Simulation summary

Calculations on Cd3Zn3TeS2Se3 [P31m, trigonal] with HSE06@PBE yield a calculated band gap of 1.69 eV.
With GFN1-xTB (tight binding), we obtain for InP a mean atomic volume of 26.7 A^3/atom. Experiment gives it a volume of 25.03 Å³/atom (diffraction).
Calculations on Pb4S2SeTe [Cmmm, orthorhombic] (+1% uniaxial strain along [010]) with GGA-PBE yield an energy difference ΔE with respect to the unstrained lattice of 1.037 meV/atom and an axial stress under uniaxial loading (tensile positive) of 1.073 GPa.
Calculations on ZrTi6N7 [C2/m] (-0.8% biaxial strain in the (001) plane) with r²SCAN yield a mean atomic volume of 9.8 A^3/atom.
With HSE, we obtain for ordered AlP0.4As0.6 [I-4m2, tetragonal] (+1% uniaxial strain along [100]) a calculated band gap of 2.09 eV.
With LDA, we obtain for MnNiP [P-62m, hexagonal] an average DOS within approximately ±0.2 eV of the Fermi level of 0.760 states/eV per atom, a spin polarization P close to the Fermi level of -35.30 % and a maximum local spin moment of 1.977 μ_B.
Calculations on ZnPbO2 [P4mm, tetragonal] (-2% uniaxial strain along [100]) with optB88-vdW yield a calculated band gap of 1.73 eV.
Calculations on InGaAlSb3 [P3m1, trigonal] with r²SCAN yield a lowest optical phonon frequency at Γ (imaginary shown as negative) of 37.11 1/cm.
Calculations on Ag2CO3 [C2/c, monoclinic] (on the lattice of K2CO3) with GGA-PBE yield an electron effective mass m* of 0.58 m0.
Calculations on rutile SnO2 (+3.6% shear strain between [001] and [100]) with HSE06@PBE yield a calculated direct band gap of 2.712 eV. In experiments on unstrained SnO2 (rutile, P42/mnm), the band gap is 3.7 eV.
Calculations on RbKAl2F8 [Cmmm, orthorhombic] with r²SCAN+rVV10 yield a formation energy of -3.69 eV atom⁻¹.
With GGA-PBE, we obtain for BaLuAl4Ge4 [P2/m, monoclinic] a formation energy of -0.34 eV atom⁻¹.